Calculated properties

crystal & symmetry & system & experiment & functional & remark & calculated E$_{g}$ [eV] \\
\hline
Ag-Cu-Sn compound AgCu$_{5}$Sn$_{2}$ & Pm & biaxial ε$_{∥}$ = +3%, (100) plane & - & r²SCAN+rVV10 & - & 0.0 \\
InGa$_{3}$Al$_{2}$P$_{2}$As$_{4}$ & P1 & - & - & r²SCAN & - & 1.5 \\
InGaN$_{2}$ (indium gallium nitride) & P3m1 & at 4 gigapascals & In0.5Ga0.5N (alloy, wurtzite, P63mc): band gap 1.75 eV (film, 295 K, optical absorption) & PBE & - & 0.3 \\
NbWMo2Se8 & Pmm2 & -1.5% biaxial strain in the (010) plane & - & r²SCAN & - & 0.0 \\
hafnium diselenide & - & 2D sheet, under an in-plane biaxial strain of +2% & - & PBEsol & - & 0.7 \\
Na$_{2}$NiAlF$_{7}$ (sodium nickel aluminum fluoride) & Imma & - & - & HSE06 & - & 6.3 \\
SnSi3 & P-4m2 & - & - & PBEsol & doubtful: the gap is so narrow that the bands may be crossed or inverted & 0.1 \\
Ba3SrSn4O12 & Pmm2 & - & - & HSE06@PBE & - & 2.7 \\
Mo$_{2}$S$_{3}$Te & P3m1 & +1% strain along [11$\bar{2}$0], no Poisson relaxation & - & rev-vdW-DF2 & doubtful: the gap is so narrow that the bands may be crossed or inverted & 0.1 \\
WMoSi$_{4}$ (tungsten molybdenum silicide) & Cmme & biaxial ε$_{∥}$ = +1%, (010) plane & - & PBEsol & - & 0.0 \\
β-bismuth monoiodide & - & - & band gap 0.14 eV (ARPES on cleaved) & HSE06 & - & 1.0 \\
IrCo3 & Pm-3m & - & - & LDA & - & 0.0 \\
Ge2SSe & - & sheet, +1% uniaxial strain along a shortest lattice vector & - & HSE06 & - & 1.5 \\
Cd$_{3}$SeTe$_{2}$ & I$\bar{4}$m2 & - & - & HSE06 & - & 1.2 \\
HfZr$_{3}$O$_{8}$ (hafnium zirconium oxide) & P$\bar{4}$m2 & biaxial ε$_{∥}$ = +3%, (001) plane & - & HSE06@PBE & - & 5.6 \\
Sr$_{2}$ZrTiO$_{6}$ (strontium zirconium titanium oxide) & I4/m & +1% strain along [001], no Poisson relaxation & - & r²SCAN & - & 3.1 \\
In$_{2}$Ga$_{2}$P$_{3}$As & R3m & under uniaxial strain of +1% in the [0001] direction & - & r²SCAN & - & 0.5 \\
spinel MgGa2O4 & Fd-3m & at 1.5 GPa & - & PBEsol & - & 3.3 \\
Zn$_{2}$SnGeO$_{6}$ & R3 & biaxial ε$_{∥}$ = +1.5%, (0001) plane & - & HSE06@PBE & doubtful: the step to a band edge, which was taken from another method's bands, may not hold here & 2.7 \\
ScB$_{4}$Al$_{3}$N$_{8}$ & Pm & - & - & mBJ & - & 3.5 \\
TaNbC$_{2}$ (tantalum niobium carbide) & P$\bar{6}$ & - & - & r²SCAN+SOC & - & 0.0 \\
HfMoO4 & P21 & - & - & r²SCAN & doubtful & 0.0 \\
InGaO$_{3}$ (indium gallium oxide) & Cm & biaxial ε$_{∥}$ = +3%, (100) plane & unstrained InGaO3 (β-Ga2O3 type, C2/m): band gap 3.3 eV (approximate) & PBE & - & 0.9 \\
marcasite-type RuP2 & Pnnm & - & optical gap 0.8 eV (single crystal, 298 K, contains 0.85 wt% Sn from flux, optical absorption edge) & GW (G0W0 from PBE) & - & 0.7 \\
Ta$_{3}$SiC$_{4}$ & P$\bar{4}$3m & - & - & r²SCAN & - & 0.0 \\
InGaS$_{2}$ (indium gallium sulfide) & P6$_{3}$mc & - & - & r²SCAN+rVV10 & - & 1.5 \\
GaAlSb2 & P3m1 & - & - & PBE+D3(BJ) & - & 0.2 \\
MnFeAlAs (manganese iron aluminum arsenide) & P2$_{1}$ & under uniaxial strain of -1% in the [100] direction & - & LDA & - & 0.0 \\
NbOBrI & - & 2D sheet, under an in-plane biaxial strain of +1.5% & - & PBE0@PBE & - & 2.4 \\
K3TaO8 & I-42m & - & - & HSE06@PBE & - & 5.6 \\
hexagonal GeSb4Te7 & P-3m1 & -1% biaxial strain in the (0001) plane & GeSb4Te7 (amorphous): optical gap 0.5 eV (film, optical transmission) & HSE06@PBE & doubtful: the step to a band edge, which was taken from another method's bands, may not hold here & 0.4 \\
Ba$_{2}$Si$_{3}$Ge & Imm2 & under uniaxial strain of +1.5% in the [010] direction & - & optB88-vdW & - & 0.0 \\